Zr₂S₃Te (P3m1), neutral V_Zr (3-fold site), 24-atom supercell, referenced to the pure elements; optB88-vdW (remark: doubtful: it includes the strain energy of another functional's geometry); ΔE_f: 4.68 eV
cubic LaAlO₃ (Pm3̄m); r²SCAN+D3(BJ)-ATM; cell volume per atom: 10.8 Å³ per atom [observed: volume = 11.08 Å³/atom (diffraction)]
rutile HfO₂, (100) facet, slab thickness = 7.2 Å; GGA-PBEsol; mean nearest-neighbor separation: 1.996 angstrom; z_max − z_min of the slab's atomic positions: 6.738 angstrom; smallest interatomic separation: 1.971 angstrom
body-centered tetragonal Sn (I4/mmm), Pb_Sn, with 12.5% lead; vdW-DF-cx; mean density of states in a window of roughly ±0.4 eV centred on E_F: 0.560 states/eV per atom
InScN₂ (Pna2₁), (010) facet, slab thickness = 10.6 Å; GGA-PBEsol; theoretical min. direct gap: 1.807 eV
AuIn₂ (Fm3̄m), (111) facet, slab thickness = 3.8 Å; PBE+D3(BJ) (remark: doubtful: it includes the strain energy of another functional's geometry); γ_surf: 0.78 J/m2
CoAg (R-3m), (10-10) surface, 4.7 Å film; DFT-LDA; theoretical energy band gap: 0.00 eV
CSi7 (Amm2), neutral Si-on-C antisite, 32-atom cell, Si-rich; DFT-LDA (remark: doubtful: it includes the strain energy of another functional's geometry); ΔE_f: -0.29 eV
Ti3MoAl8 (Imm2); GGA-PBE; mean density of states in a window of roughly ±0.4 eV centred on E_F: 0.552 states/eV per atom
hcp Au, (0001) facet, slab thickness = 21.9 Å; DFT-LDA; mean density of states in a window of roughly ±0.2 eV centred on E_F: 0.312 states/eV per atom
PtNiGe₂ (P2₁/m), (010) facet, slab thickness = 3.6 Å; GGA-PBEsol; mean nearest-neighbor separation: 2.412 angstrom; z_max − z_min of the slab's atomic positions: 2.725 angstrom; smallest interatomic separation: 2.382 angstrom
SnSb₂Te₄, Tl_Sn in a sheet, biaxially strained in plane by +1%, doped at 1 in 4; GGA-PBEsol; a-axis lattice constant: 4.322 angstrom; vertical height h between the lowest and highest atoms: 10.88 angstrom; average of the 6 shortest interatomic distances from the doping site: 3.166 angstrom; relative variation of the area per atom: 0.000 %
MnBi₂Te₄ (R3̄m), ultrathin sheet, 1-layer; DFT-LDA; electron affinity: 4.18 eV
TaVO₅ (P2₁/m), (010) facet, slab thickness = 9.3 Å; r²SCAN+rVV10 (remark: doubtful: it includes the strain energy of another functional's geometry); γ_surf: 0.95 J/m2
Ga₃P₂Sb (P3m1), (112̄0) facet, slab thickness = 6.0 Å; HSE; theoretical energy band gap: 0.79 eV [observed: Ga3P2Sb (alloy, F-43m): band gap = 1.7 eV (film, spectroscopic ellipsometry)]
Ba₃Ta₂O₈ (R3̄m); HSE06@PBE; theoretical energy band gap: 6.09 eV
Ti4InAlN2 (P-6m2), neutral In-on-Ti antisite (site 1 of 2), 32-atom cell; GGA-PBE; mean outward displacement of first-shell atoms from the defect site: 0.103 angstrom; maximum change in position of a host atom: 0.185 angstrom
Co₂B (I4/mcm), (101) facet, slab thickness = 6.5 Å; GGA-PBE; γ_surf: 2.67 J/m2
Ru; GGA-PBEsol; mean density of states in a window of roughly ±0.4 eV centred on E_F: 0.807 states/eV per atom
GeSiO₄ (Cmmm), (100) facet, slab thickness = 15.3 Å; HSEsol; theoretical min. direct gap: 4.333 eV
InSb₃Te₆ (Cm), ultrathin sheet, 1-layer; r²SCAN+D3(BJ) (remark: doubtful); electron affinity: 4.80 eV
RuPt₄, slab cut parallel to the (001) plane, film thickness ~14 Å, {110}-oriented with respect to the parent cubic axes; revPBE; mean density of states in a window of roughly ±0.2 eV centred on E_F: 1.114 states/eV per atom
Cu₂Al₃ (C2/m); r²SCAN; mean density of states in a window of roughly ±0.2 eV centred on E_F: 0.294 states/eV per atom
In5AlAs4P2 (Pmm2), Si substituting for In (site 2 of 3), 1 in 10; vdW-DF-C09; theoretical energy separation between the highest filled and lowest empty states: 0.000 eV